Crystal	Space group	Case	Functional	Remark	Result	measured
PdCd15Ge8Si8P32	I-4	(101) surface	r2SCAN	may be polar	surface energy 0.9 J/m2	-
rhombohedral Co2Sn3Te3	R-3	(10-11) facet	r2SCAN	-	adsorption energy of intact H2 (r²SCAN) -0.59 eV	-
tetragonal BaAcMgFeO5	P4mm	-	HSE06	-	largest atom-resolved magnetic moment 3.74 μ_B; saturation magnetic polarisation Js 0.00 T; energy of the lowest non-ferromagnetic order relative to the ferromagnetic state -143 meV per magnetic atom	-
Zn3In3As4Te2	P-4m2	(001) surface	r²SCAN+rVV10	-	surface energy 0.6 J/m2	-
triclinic K2PbSnIBrCl4	P-1	-	r²SCAN+rVV10	-	net spin moment 0.0 Bohr magnetons per atom	-
cubic Mn4Ni7Ge6	Im-3m	-	r2SCAN	-	K0 138 GPa	-
tetragonal K4IrCuSn9	P4/nmm	-	r²SCAN+rVV10	-	calculated smallest direct band-gap energy Eg,dir 0.76 eV	-
Fe6B5C	Amm2	-	r2SCAN	-	largest atom-resolved magnetic moment 2.36 μ_B; saturation magnetic polarisation Js 1.51 T; modulus of the electron spin polarization P(EF) 26 %; energy of the lowest non-ferromagnetic order relative to the ferromagnetic state 36.3 meV per magnetic atom	-
2H-VS2	-	-	r²SCAN+rVV10	-	volume 18 Å³/atom	-
orthorhombic PrAlO3	-	(1 0 0) facet	r2SCAN	-	surface energy 1.8 J/m2	-
orthorhombic Ba6ZnSnO2	Imm2	-	r2SCAN	-	net spin moment 0.0 Bohr magnetons per atom	-
Ba19Se21	C2/m	-	r²SCAN+rVV10	-	calculated smallest direct band-gap energy Eg,dir 1.46 eV	-
rhombohedral TiVO3	R3c	(11-23) facet	r2SCAN	-	surface energy 1.6 J/m2	-
Pt6SnBi	I4mm	-	r2SCAN	-	volume 18 Å³/atom	-
CaGeO3 wollastonite	-	-	r2SCAN	-	shear modulus 41 GPa; Young's modulus of elasticity 107 GPa	CaGeO3 (Pnma): shear modulus 109.5 GPa (ultrasonic interferometry with synchrotron X-rays)
triclinic (As4S5)(S8)3	P1	P_S center	r²SCAN+rVV10, against HSE06's band edges	-	donor depth below Ec 2.79 eV; acceptor transition level relative to the valence band maximum 1.97 eV; deepest defect level measured from the nearest band edge 1.16 eV; defect luminescence band maximum 1.72 eV; classical capture barrier 2.94 eV	-
monoclinic ZrSnO3	P2_1/c	-	G0W0 with the Bethe-Salpeter equation (from r²SCAN)	estimated for the indirect exciton, with the direct one at 3.33 eV	calculated G0W0+BSE optical gap 3.23 eV	-
Co3BeSi2	Cmmm	interstitial H	r2SCAN	-	H binding energy (one added atom) -1.40 eV; partial atomic volume of a single added H atom 3.6 Å3; change in total magnetic moment of the cell on adding one H atom 0.80 μ_B	-
rhombohedral MgHfN2	R-3m	-	PBEsol	-	formation enthalpy -1.5 eV atom⁻¹	-
Zn2Ti3O8	P4332	ion: O, by: vacancy, directions: 1	a search for hops corrected in HSE06 (with a learned potential, which alone relaxed some or all structures)	here with no correction for the supercell's size	O vacancy migration barrier along the lowest-energy path (HSE06) 0.84 eV	-
tetragonal Lu6Ni3Zn2	I4/mmm	-	r2SCAN	-	formation enthalpy -0.4 eV atom⁻¹	-
tetragonal Ca3LaFe8As8	P4/mmm	-	r2SCAN	-	largest atom-resolved magnetic moment 2.80 μ_B; energy of the lowest non-ferromagnetic order relative to the ferromagnetic state -118 meV per magnetic atom	-
orthorhombic ScRhGe	Pnma	-	r2SCAN	-	shear modulus 66 GPa; Young's modulus of elasticity 173 GPa	-
tetragonal Hg3Cd2Be5Te10	I-42d	-	r2SCAN	-	ε_elec from r2SCAN 8.60	-
ScNi4As2	P42/mnm	-	r2SCAN	-	shear modulus 66 GPa; Young's modulus of elasticity 174 GPa	-
orthorhombic Rb2Te3	Immm	-	r²SCAN+rVV10	-	volume 39 Å³/atom	Rb2Te3 (Pnma): volume 40.83 Å³/atom (diffraction)
cubic Mo6ZnP	Pm-3	(1 1 1) facet	r2SCAN	-	surface energy 2.8 J/m2	-
Ca2YPt2	R-3	-	r2SCAN	-	formation enthalpy -1.0 eV atom⁻¹	-
tetragonal ordered GaSb0.2As0.8	I-4	-	r2SCAN	-	ρ_calc 5.36 g/cc; decomposition energy (negative if stable) 13 meV per atom; cohesive energy per atom 3.22 eV atom⁻¹	-
hexagonal NbPo2	P6_3/mmc	-	r²SCAN+rVV10	the magnetic order is undecided	net spin moment 0.0 Bohr magnetons per atom	-
monoclinic Pb2O3	P2_1/c	-	HSE06	-	formation enthalpy -0.9 eV atom⁻¹	formation enthalpy -491.7 kJ/mol, or -1.019 eV/atom (298 K)
monoclinic TlTiS4	P2_1/c	-	DD-RSH-CAM with spin-orbit coupling	-	calculated DD-RSH-CAM minimum direct gap minus fundamental gap 0.08 eV	-